DFT results

Within r2SCAN, cubic TaN (at 7.5 GPa) is found to have a volume per atom of 10.4 Å³/atom. Experimentally, TaN (P6/mmm) at ambient pressure has a volume of 11.31 Å³/atom (diffraction).
Within PBEsol, Hf2Ti2IrCu intermetallic [P4/mmm, #123] is found to have a lowest zone-centre optic mode frequency (negative when imaginary) of 77.72 cm^-1.